{"compound": "Fe3O5Sr2", "space_group": "Cmmm", "method": "GGA-PBEsol", "formation energy per atom [eV/atom]": -1.79}
{"compound": "CoIrSi2Sr2", "space_group": "P-4m2", "method": "SevenNet-0 (machine-learned potential)", "remark": "doubtful: it relaxed to a cell whose proportions differ from the given one's by over 8%", "K_0 [GPa]": 41}
{"compound": "C7H5NO5", "space_group": "P-1", "experiment": "volume 10.21 Å³/atom (298 K, diffraction)", "method": "r2SCAN+D4", "average volume per atom [A^3/atom]": 9.6}
{"compound": "GaInSSe", "system": "two-dimensional structure, isotropic in-plane strain of +1.5%", "method": "r²SCAN", "hole conductivity effective mass (directional harmonic mean) [m0]": 0.582, "ΔE vs. the undeformed cell [meV atom⁻¹]": 2.828, "mean in-plane stress (σ_xx + σ_yy)/2 (negative in compression) [N/m]": 0.644}
{"compound": "hexaindium heptasulfide (In6S7)", "space_group": "P2_1/m", "system": "-0.75% (010) biaxial strain", "method": "GGA-PBEsol", "ΔE vs. the undeformed cell [meV atom⁻¹]": 0.782, "mean biaxial stress (tension positive) [GPa]": -0.639}
{"compound": "CuP2U", "space_group": "I4/mmm", "system": "+1.5% (001) biaxial strain", "method": "HSE", "density of states N(E) averaged over approximately E_F ± 0.2 eV [states/eV per atom]": 0.244, "spin polarization near E_F [%]": 31.19, "largest local spin magnetic moment μ_spin [Bohr magnetons]": 1.896}
{"compound": "C10H10Cl2CdN6O2", "space_group": "P-1", "system": "at 2 GPa", "method": "rVV10", "remark": "without LO-TO splitting", "highest Γ-point phonon frequency [cm-1]": 3404}
{"compound": "Ca4NiO6", "space_group": "R-3c", "method": "PET-OMAD-S (machine-learned potential)", "lowest q = 0 optical phonon frequency ν_opt (minus sign if imaginary) [cm-1]": 118.5}
{"compound": "Mo8NbTa", "space_group": "P4/m", "system": "-0.5% (100) biaxial strain", "method": "r²SCAN", "density of states N(E) averaged over approximately E_F ± 0.2 eV [states/eV per atom]": 0.464, "ΔE vs. the undeformed cell [meV atom⁻¹]": 1.032, "mean biaxial stress (tension positive) [GPa]": -2.119}
{"compound": "U3Si2Ge2", "space_group": "I4/mmm", "method": "r²SCAN", "calculated band gap E_g [eV]": 0.00}
{"compound": "Ag9Li", "space_group": "Pmmm", "method": "optPBE-vdW", "formation energy per atom [eV/atom]": -0.05}
{"compound": "AlV3", "space_group": "Pm-3n", "system": "+0.5% (001) biaxial strain", "method": "GGA-PBEsol", "remark": "doubtful", "ΔE vs. the undeformed cell [meV atom⁻¹]": -2.148}
{"compound": "CaGa4O7", "space_group": "C2/c", "system": "+2.4% [100] uniaxial strain", "method": "r²SCAN", "longest Ca bond length in the first coordination shell [angstrom]": 2.406, "average transverse strain [%]": -0.785}
{"compound": "FrNbRb2Te4", "space_group": "I-42m", "method": "GGA-PBEsol", "hole conductivity effective mass (directional harmonic mean) [m0]": 0.788}
{"compound": "In2Si2O7", "space_group": "Fd-3m", "system": "at 5 GPa", "method": "GGA-PBEsol", "hole conductivity effective mass (directional harmonic mean) [m0]": 1.576}
{"compound": "Cu5InZn4", "space_group": "P4/mmm", "system": "+0.8% [110] uniaxial strain", "method": "HSE", "calculated band gap E_g [eV]": 0.00}
{"compound": "Ag2Fe3Ge", "space_group": "R-3m", "method": "PET-OMat-S (machine-learned potential)", "remark": "not the ground state", "average volume per atom [A^3/atom]": 14.5}
{"compound": "IInO6Pb", "space_group": "P312", "method": "B3LYP", "calculated band gap E_g [eV]": 3.35}
{"compound": "HfS6Zr2", "space_group": "P-3m1", "method": "MACE-MPA-0 (machine-learned potential)", "formation energy per atom [eV/atom]": -1.34}
{"compound": "Y5Zn3", "space_group": "P6_3/mcm", "method": "HSE", "density of states N(E) averaged over approximately E_F ± 0.4 eV [states/eV per atom]": 1.045}
{"compound": "Ga2Al4As5P", "space_group": "P3m1", "method": "evGW0@r2SCAN", "calculated smallest direct gap [eV]": 2.199, "median photon energy of the optical transitions [eV]": 5.487}
{"compound": "Ni8N", "space_group": "Fm-3m", "system": "+1.5% uniaxial strain along [001], other dimensions held", "method": "LAK", "magnetic moment [μ_B/atom]": 0.57}
{"compound": "Pt2PuSi2", "space_group": "P4/nmm", "system": "+1.5% (001) biaxial strain", "method": "r²SCAN", "remark": "not the ground state", "average volume per atom [A^3/atom]": 17.8}
{"compound": "C7H4Br2O", "space_group": "P2_1", "method": "HISS", "calculated band gap E_g [eV]": 3.99}
{"compound": "AuCs2P", "space_group": "Cmcm", "method": "GGA-PBEsol", "calculated band gap E_g [eV]": 0.64}
{"compound": "AmO2", "space_group": "Fm-3m", "system": "+2.25% biaxial strain in the (001) plane", "method": "PBEsol+SOC", "magnetic moment [μ_B/atom]": 1.55}
{"compound": "Ag2CO3", "space_group": "P21/m", "system": "+1% uniaxial strain along [001]", "method": "GGA-PBEsol", "remark": "doubtful: it relaxed to a cell whose proportions differ from the given one's by over 8%", "effective mass of electrons [m0]": 0.79}
{"compound": "MoSe8TaW2", "space_group": "Imm2", "method": "r2SCAN+D3(BJ)", "formation energy per atom [eV/atom]": -0.72}
{"compound": "CuPt3Sn4Sr2", "space_group": "P-4m2", "method": "r²SCAN", "density of states N(E) averaged over approximately E_F ± 0.2 eV [states/eV per atom]": 0.409}
{"compound": "Cu2In3Bi", "space_group": "Fmm2", "method": "GGA-PBEsol", "formation energy per atom [eV/atom]": 0.03}
{"compound": "Au3AgBi2In2", "space_group": "Fmmm", "method": "r²SCAN", "remark": "doubtful: it includes the strain energy of another functional's geometry", "formation energy per atom [eV/atom]": 0.06}
{"compound": "AlGa7S3Se5", "space_group": "P3m1", "system": "+2.25% (0001) biaxial strain", "method": "HSE06+D3", "strain perpendicular to the (0001) plane [%]": -1.715}